First-principles data

| Formula | Symmetry | Case | experiment | Theory | Remark | Result |
|---|---|---|---|---|---|---|
| TiSi3O8 | C2/m | +1.5% biaxial strain in the (010) plane | - | PBE | - | distance from Ti to its farthest first-shell neighbor 2.019 Å; lattice strain perpendicular to the (010) planes -0.833 % |
| InSbSTe2 | - | nanosheet | - | revPBE+D3(BJ) | doubtful | ionization potential 4.38 eV |
| CoPd | P3m1 | uniaxial [1-100] strain of -0.75% | - | MACE-MPA-0 (machine-learned potential) | - | strain energy Es 0.472 meV/atom; uniaxial stress (tension positive) -1.499 GPa |
| LiCo2GaO4 | C2/m | 8 GPa | - | PBE | - | cell volume per atom 9.2 Å³ per atom |
| Ca3GeAs | Pm-3m | - | - | SevenNet-0 (machine-learned potential) | - | longitudinal sound velocity vl (polycrystalline) 4.421 km/s; aggregate shear-wave velocity VS 2.400 km/s; ΘD (elastic) 247.0 K |
| ordered MoSe1.75S0.25 | - | nanosheet | - | HSE06@PBE | doubtful | ionization potential 5.37 eV |
| niobium arsenide | I4_1md | +1.5% equibiaxial strain in (100) | unstrained NbAs (I41md): band gap = 0 eV (metallic, no gap) | HSE03 | - | calculated band gap 0.00 eV |
| Ti2S3Se | - | sheet, on the lattice of Hf2S3Se | - | HSE06 | doubtful: the cells may differ in a second way, such as a distortion that only some of them made, so their differences needn't come from the stated change | calculated band gap 1.37 eV |
| magnesium silicon nitride | P3m1 | - | MgSiN2 (Pna21): density = 3140 kg/m³ (ceramic, 300 K) | PBE | - | D_calc 3.009 g cm⁻³; avg. NN distance rNN 1.793 Å; lattice parameter along the a axis 3.108 Å; unit cell dimension c 5.303 Å; mean first-shell distance at the Si site 1.645 Å |
| NaNbO3 | R3m | +6.75% shear strain between [1-100] and [11-20] | unstrained NaNbO3 (Pbcm): band gap = 3.28 eV (approximate) | PBEsol | doubtful: the cells may differ in a second way, such as a distortion that only some of them made, so their differences needn't come from the stated change | calculated band gap 2.00 eV |
| CsCl-type MgPd | Pm-3m | - | - | r2SCAN | without LO-TO splitting | top zone-centre optical mode 244 cm-1 |
| ordered NbAs0.25P0.75 | C2 | [001], [010] shear strain component = +4.5% | - | MS2 | - | calculated band gap 0.00 eV |